compound & space group & theory & average volume per atom [Å^3/atom] & observed \\
\hline
HfTa$_2$C$_3$ & P$\bar{3}$m1, No. 164 & r2SCAN meta-GGA & 11.5 & - \\
Cd$_3$MnTe$_4$ & Pmm2, No. 25 & HSE06 hybrid DFT & 34.6 & - \\
ordered Ga$_{0.75}$Al$_{0.25}$P & P$\bar{4}$3m, No. 215 & r2SCAN meta-GGA & 20.4 & - \\
HfGeTe$_3$ & Pnma, No. 62 & HSE06+D3 & 29.7 & - \\
B2 ZrPt & - & r2SCAN meta-GGA & 18.7 & volume 18.13 Å³/atom (diffraction) \\
ordered Mg$_{0.5}$Zn$_{0.5}$Se & P$\bar{4}$m2, No. 115 & r²SCAN+rVV10 & 24.2 & - \\
calcium sulfite (CaSO$_3$) & R$\bar{3}$, No. 148 & r2SCAN meta-GGA & 15.1 & - \\
GaCrO3 & C2/c & r²SCAN+U & 11.4 & - \\